Calculated properties

AlVO3 in R3c, No. 161 by r²SCAN+U → formation energy -2.92 eV/atom
Pd15InBi4 in P4/mmm, No. 123 by DFT (r2SCAN) → formation energy -0.28 eV/atom
α-magnesium antimonide by r²SCAN+rVV10 → density 4.05 g/cm³, energy above competing phases 7 meV/atom, cohesive energy 2.69 eV/atom; vs expt.: density 4.088 g/cm³ (298 K)
Mg2HfZr2 in I4/mmm by DFT (r2SCAN) → density 6.01 g/cm³, energy above competing phases -4 meV/atom, cohesive energy 4.27 eV/atom, states at Fermi level 0.69 per eV per atom
MgSi16O32 in P2/m, No. 10 by DFT (r2SCAN) → density 1.98 g/cm³, energy above competing phases 87 meV/atom, cohesive energy 6.32 eV/atom
BiAl72O72N23 in P3m1 by DFT (r2SCAN) → net magnetic moment 0.00 μB/atom
Ba4Ir2O9 in P-3m1 by DFT (r2SCAN) (remark: the magnetic order is undecided) → largest atomic moment 0.80 μB, magnetisation 0.20 T, size of the spin polarisation at Fermi level 100 %, lead of parallel spins over the best other order 2 meV per magnetic atom
Sr3Ga2O6 in I4/mmm, No. 139 by hybrid DFT (HSE06) → static dielectric constant 16.2
Nd3NSe3 in Pnma, No. 62 by r²SCAN+rVV10 → density 6.41 g/cm³, energy above competing phases -7 meV/atom
Cd8GeSi8Sb15 in C2 by HSEsol → volume 28.9 Å³/atom
iron monoaluminide (FeAl) in Pm-3m, No. 221, without spin polarization by DFT (r2SCAN) → volume 11.5 Å³/atom; vs expt.: FeAl (Pm-3m): volume 12.32 Å³/atom (diffraction)
AgCd2AlS4 in I-42m, No. 121 by r²SCAN+rVV10 → elongation of the equilibrium shape 1.06, flatness of the equilibrium shape 1, share of the equilibrium shape on its main form of face 44 %, mean surface energy of the equilibrium shape 0.651 J/m², formation energy of a 5 nm particle -0.730 eV per atom, sphericity of the equilibrium shape 0.94